{"formula": "lithium silver gallium selenide (LiAgGa₂Se₄)", "sg": "I4̄", "case": "tellurium dopant on a selenium site, 1 in 20", "xc": "DFT (r2SCAN)", "theoretical largest eigenvalue gap in the neighborhood of the Fermi level [eV]": 1.723, "theoretical HOMO-LUMO gap [eV]": 1.723, "lab value": "undoped Li0.5Ag0.5GaSe2 (alloy, I-42d): band gap = 2.2 eV"}
{"formula": "WMo₃S₂Se₆", "sg": "Pm", "case": "neutral missing selenium atom (site 2 of 6), 24-atom cell", "xc": "hybrid DFT (HSE06)", "theoretical largest eigenvalue gap in the neighborhood of the Fermi level [eV]": 0.674, "theoretical HOMO-LUMO gap [eV]": 0.674}
{"formula": "SiGe₃N₄O₂", "sg": "P1", "case": "neutral missing nitrogen atom (site 4 of 4), 30-atom cell", "xc": "B1WC", "theoretical largest eigenvalue gap in the neighborhood of the Fermi level [eV]": 1.724, "theoretical HOMO-LUMO gap [eV]": 1.454, "total spin magnetic moment of the cell [Bohr magnetons]": 1, "largest local magnetic moment (spin contribution) [Bohr magnetons]": 0.244}
{"formula": "magnesium orthogermanate", "sg": "Pbam", "case": "neutral interstitial oxygen, 28-atom cell", "xc": "hybrid DFT (HSE06)", "theoretical largest eigenvalue gap in the neighborhood of the Fermi level [eV]": 5.037, "theoretical HOMO-LUMO gap [eV]": 5.037, "lab value": "Mg2GeO4 (spinel, Fd-3m): optical gap = 5.1 eV (film, spectroscopic ellipsometry)"}
{"formula": "BiIn₃Sb₂Te₉", "sg": "P1", "case": "neutral missing tellurium atom (site 3 of 9), 30-atom cell", "xc": "HSE06+D3(BJ)", "theoretical largest eigenvalue gap in the neighborhood of the Fermi level [eV]": 0.357, "theoretical HOMO-LUMO gap [eV]": 0.000}
{"formula": "yttrium scandium gallium nitride (Y₆ScGaN₈)", "sg": "P2/m", "case": "neutral missing yttrium atom (site 3 of 4), 32-atom cell", "xc": "DFT (r2SCAN)", "remark": "doubtful: the moment doesn't fit the electron count, so bands are partly filled on this k-mesh", "theoretical largest eigenvalue gap in the neighborhood of the Fermi level [eV]": 1.032, "theoretical HOMO-LUMO gap [eV]": 0.000}
{"formula": "lithium hydrogen selenide", "sg": "Cc", "xc": "MN15", "theoretical largest eigenvalue gap in the neighborhood of the Fermi level [eV]": 5.026, "theoretical HOMO-LUMO gap [eV]": 5.026}
{"formula": "tin disulfide", "sg": "I4₁/amd", "xc": "hybrid DFT (HSE06)", "theoretical largest eigenvalue gap in the neighborhood of the Fermi level [eV]": 2.150, "theoretical HOMO-LUMO gap [eV]": 2.150, "lab value": "SnS2 (P-3m1): band gap = 2.21 eV (single crystal, grown by chemical vapor transport)"}
{"formula": "AgNCO", "sg": "P2₁/m", "xc": "DD-PBE0", "theoretical largest eigenvalue gap in the neighborhood of the Fermi level [eV]": 5.596, "theoretical HOMO-LUMO gap [eV]": 5.596}
{"formula": "indium gallium aluminum arsenide (InGa₂AlAs₄)", "sg": "I4̄", "case": "neutral interstitial indium, 40-atom cell", "xc": "r2SCAN+D3(BJ)", "theoretical largest eigenvalue gap in the neighborhood of the Fermi level [eV]": 0.828, "theoretical HOMO-LUMO gap [eV]": 0.000}
{"formula": "M-type yttrium tantalate", "case": "palladium dopant on an yttrium site, 1 in 4", "xc": "DD-r2SCANH", "theoretical largest eigenvalue gap in the neighborhood of the Fermi level [eV]": 2.840, "theoretical HOMO-LUMO gap [eV]": 2.840, "total spin magnetic moment of the cell [Bohr magnetons]": 1, "largest local magnetic moment (spin contribution) [Bohr magnetons]": 0.694, "lab value": "undoped YTaO4 (C2/c): band gap = 5.0 eV (transmittance)"}
{"formula": "indium gallium aluminum arsenide (In₂GaAl₂As₅)", "sg": "Imm2", "xc": "DFT (LDA)", "theoretical largest eigenvalue gap in the neighborhood of the Fermi level [eV]": 0.487, "theoretical HOMO-LUMO gap [eV]": 0.487}